Computed values

[r2SCAN+rVV10] WP2(021)/MgPSe3(0001) junction (remark: this method failed a lab check: work of separation): work of separation (WoS) = 0.283 J/m^2
[r2SCAN+rVV10 with HSE06 band edges] film of HfGeO4(001) on BaS(100): barrier height for holes going from HfGeO4 to BaS = -2.73 eV, barrier height for electrons going from BaS to HfGeO4 = 0.452 eV
[r2SCAN+rVV10 with HSE06 band edges] TaNi2(001) on a KZnF3(100) substrate, coincidence cell 2 (remark: this method failed a lab check: a barrier's change between two metals on one substrate): n-type Schottky barrier height = 2.66 eV, p-type Schottky barrier height = 3.72 eV
[HSE06 + spin-orbit coupling] Zn0.8125Mg0.1875Se0.1875Te0.8125/Hg0.5Mg0.5S0.125Se0.875 heterojunction, pseudomorphic on InP(001): barrier height for electrons going from Zn0.8125Mg0.1875Se0.1875Te0.8125 to Hg0.5Mg0.5S0.125Se0.875 = -1.29 eV, barrier height for holes going from Zn0.8125Mg0.1875Se0.1875Te0.8125 to Hg0.5Mg0.5S0.125Se0.875 = 0.711 eV, computed bandgap of Zn0.8125Mg0.1875Se0.1875Te0.8125 = 2.00 eV, computed bandgap of Hg0.5Mg0.5S0.125Se0.875 = 1.42 eV
[r2SCAN+rVV10] stack of two Pd2TlSe3 monolayers: reversible work of separation per unit interface area = 0.523 J/m^2, k_s = 32.8 GPa/nm, gap between the layers' outermost nuclei = 1.64 Å
[r2SCAN+rVV10 with HSE06 band edges] film of rhombohedral Ga2O3(01-12) on Si(110), coincidence cell 2: barrier height for holes going from Ga2O3 to Si = -3.75 eV, barrier height for electrons going from Si to Ga2O3 = -0.228 eV [experiment: the interface of Si with Ga2O3 (amorphous): valence band offset = 3.5 eV (Si's edge is the higher, amorphous Ga2O3, by PLD, XPS Kraut method), conduction band offset = 0.2 eV (Ga2O3's edge is the higher, amorphous Ga2O3, by PLD, XPS Kraut method)]
[r2SCAN+rVV10 with HSE06 band edges] film of PbSe(100) on DyNiSb(110), coincidence cell 3 (remark: 4f levels left out): barrier height for holes going from PbSe to DyNiSb = -0.472 eV, barrier height for electrons going from DyNiSb to PbSe = -0.593 eV
[r2SCAN+rVV10 with HSE06 band edges] film of Cu2ZnGeSe4(001) on SiO2(001) [I-42d]: barrier height for holes going from Cu2ZnGeSe4 to SiO2 = 3.84 eV, barrier height for electrons going from SiO2 to Cu2ZnGeSe4 = -3.19 eV
[r2SCAN+rVV10] AgMg(110) bonded to Ta2C(01−11): interfacial cleavage energy = 2.33 J/m^2, work of adhesion (capped at twice the metal surface energy) = 2.18 J/m^2, equilibrium wetting angle θ_eq = 0 °, metal–substrate distance = 2.26 Å
[r2SCAN+rVV10] stack of two MgIn2Se4 monolayers (remark: this method failed a lab check: work of separation): reversible work of separation per unit interface area = 0.252 J/m^2
[r2SCAN+rVV10 with HSE06 band edges] Sb2Te(0001) on a Sr3GaN3(0001) substrate (remark: this method failed a lab check: a barrier's change between two metals on one substrate): n-type Schottky barrier height = 0.743 eV, p-type Schottky barrier height = 0.678 eV
[DFT-HSE06] orthorhombic BaZnOS [No. 63]: computed band-gap energy = 3.4 eV [experiment: optical gap = 3.9 eV (give or take 0.3, at an unstated temperature, by diffuse-reflectance spectroscopy)]
[r2SCAN+rVV10] GaP(110)/Nb2O5(100) junction: work of separation (WoS) = 0.407 J/m^2, shortest nearest-neighbor distance across the interface = 1.67 Å, interfacial dipole shift = -0.556 eV
[r2SCAN+rVV10] Li(110)/Nb2GaC(0001) junction, coincidence cell 2: work of separation (WoS) = 2.45 J/m^2, shortest nearest-neighbor distance across the interface = 2.65 Å, work function difference (Li minus Nb2GaC) = -1.08 eV
[r2SCAN+rVV10] C2/m NbSb2(20-1) on C2/m Sb2AsS2(20-1) (remark: this method failed a lab check: work of separation): work of separation (WoS) = 0.486 J/m^2
[r2SCAN+rVV10] Zn3P2(100)/SnO2(100) junction: work of separation (WoS) = 1.03 J/m^2, shortest nearest-neighbor distance across the interface = 1.67 Å, interfacial dipole shift = -1.12 eV
[r2SCAN+rVV10] In(101) bonded to LaAlO3(10−10) (remark: this method failed a lab check: a work of adhesion's change between two substrates): interfacial cleavage energy = 0.690 J/m^2, work of adhesion (capped at twice the metal surface energy) = 0.690 J/m^2
[r2SCAN+rVV10] Ag2F(01-11)/ZnIn2Te4(001) junction, coincidence cell 2 (remark: this method failed a lab check: work of separation): work of separation (WoS) = 0.917 J/m^2
[r2SCAN+rVV10] BP(111)A/Ca2SnO4(010) junction, coincidence cell 2: work of separation (WoS) = 2.80 J/m^2, shortest nearest-neighbor distance across the interface = 1.43 Å, interfacial dipole shift = -0.369 eV
[r2SCAN+rVV10 with HSE06 band edges] P-6m2 MoP(0001) on C2/m AlWO4(20-1) (remark: this method failed a lab check: a barrier's change between two metals on one substrate): n-type Schottky barrier height = 0.326 eV, p-type Schottky barrier height = 2.00 eV
[r2SCAN+rVV10] Fm-3m Al(111) on P63/mmc Nb4AlC3(0001): work of separation (WoS) = 3.69 J/m^2, shortest nearest-neighbor distance across the interface = 2.71 Å, work function difference (Al minus Nb4AlC3) = -0.582 eV
[r2SCAN+rVV10] Ba3SnO(111)/BaF2(111) junction: shortest nearest-neighbor distance across the interface = 2.48 Å, interfacial dipole shift = 0.774 eV
[r2SCAN+rVV10] AgAlS2(101)/Si(110) junction: work of separation (WoS) = 1.59 J/m^2, shortest nearest-neighbor distance across the interface = 2.21 Å, interfacial dipole shift = -0.178 eV
[r2SCAN with HSE06 band edges] Sb on AlGaSb2(110) (remark: this method failed a lab check: a barrier's change between two contacts on one III–V crystal; this method failed a lab check: a barrier's change between two nitrides or other such compounds on Si or Ge): n-type Schottky barrier height = 0.482 eV, p-type Schottky barrier height = 0.366 eV
[G₀W₀@r2SCAN] trigonal AlSiCN [No. 156]: computed direct bandgap E_g,dir (G0W0 with SOC) = 5.83 eV, computed G0W0+SOC direct–fundamental gap difference = 0.91 eV
[r2SCAN+rVV10] V2C(110)/WC(10-10) junction: work of separation (WoS) = 5.40 J/m^2, shortest nearest-neighbor distance across the interface = 1.85 Å, work function difference (V2C minus WC) = -1.68 eV
[DFT-r2SCAN] tetragonal Ba2Zn3As2O2 [No. 139]: magnetization M = 0.0 μB per atom
[r2SCAN+rVV10 with HSE06 band edges] film of RbErO2(10-14) on Ta3N5(001) (remark: 4f levels left out): barrier height for holes going from RbErO2 to Ta3N5 = -2.12 eV, barrier height for electrons going from Ta3N5 to RbErO2 = 0.737 eV
[r2SCAN+rVV10 with HSE06 band edges] film of rhombohedral Al2O3(01-12) on SrCaGe(100), coincidence cell 2: barrier height for holes going from Al2O3 to SrCaGe = -4.71 eV, barrier height for electrons going from SrCaGe to Al2O3 = 2.63 eV
[dielectric-dependent PBE0] Mg0.7Ta0.3O1.45/GaN gate stack (remark: a learned potential made the glass): computed electronic band gap of the insulating layer = 6.24 eV
[r2SCAN+rVV10] YSi(010)/TaN(10-11) [P-6m2] junction: work of separation (WoS) = 3.22 J/m^2, shortest nearest-neighbor distance across the interface = 2.54 Å, work function difference (YSi minus TaN) = -1.79 eV
[DFT-r2SCAN] tetragonal Ca2Ni6P5 [No. 139] (remark: the crystal is unstable): −ΔE for reaction with Mg(s) = 1.41 eV per Mg atom